Simulation summary

At the PBE+U level, Na11Ag3Fe2O9 [P3] shows a volume per atom of 17.4 Å^3/atom.
According to PBE, karrooite (magnesium dititanate) ((001) biaxial strain, ε = +1.5%) has a volume per atom of 11.9 Å^3/atom. Experiment gives unstrained MgTi2O5 (Cmcm) a volume of 11.37 Å³/atom (diffraction).
According to MACE-MPA-0 (machine-learned potential), RbLiTaNbO6 [R3m] has a volume per atom of 13.5 Å^3/atom.
At the PBE level, TiMo6Al [Pm-3] shows a volume per atom of 15.7 Å^3/atom.
According to PET-MAD-S 1.6+D3(BJ) (machine-learned potential), γ-InSe [R3m] (+1.5% uniaxial strain along [11-20]) has a volume per atom of 29.4 Å^3/atom.
At the PBEsol level, LaPd2In [P63/mmc] (at 8 GPa) shows a volume per atom of 19.9 Å^3/atom. In the lab, LaPd2In (P63/mmc) at ambient pressure shows a volume of 21.84 Å³/atom (293 K, diffraction).
According to optB86b-vdW, zinc-blende GaN [F-43m] has a volume per atom of 11.5 Å^3/atom. As measured, GaN (P63mc) has a volume of 11.52 Å³/atom (diffraction).
At the PBEsol level, Ta2CN [P4/mmm] shows a volume per atom of 10.7 Å^3/atom.